DFT results

Calculations on Ti2CN in R-3m, rhombohedral with PET-OMat-S (machine-learned potential) yield a formation energy of -1.4 eV per atom.
With DFT (r2SCAN), we obtain for L12 Pd3Ti in Pm-3m, cubic ([001] axis strained uniaxially by -0.8%) (remark: doubtful) a density of states N(E) averaged over approximately E_F ± 0.2 eV of 0.324 states/eV per atom.
In the lab, PdSb (P63/mmc) shows a volume of 20.10 Å³/atom (diffraction). With DFT (r2SCAN), we obtain for sudburyite (palladium antimonide) in P6_3/mmc, hexagonal a cell volume per atom of 21 Å³/atom.
In the lab, BaPt2 (Fd-3m) shows a = 7.92 Å (powder). Calculations on BaPt2 in Fd-3m with DFT (PBEsol) yield a lattice parameter a of 7.892 Å, a ρ of 14.26 g/cm³ and an average nearest-neighbor distance of 2.951 Å.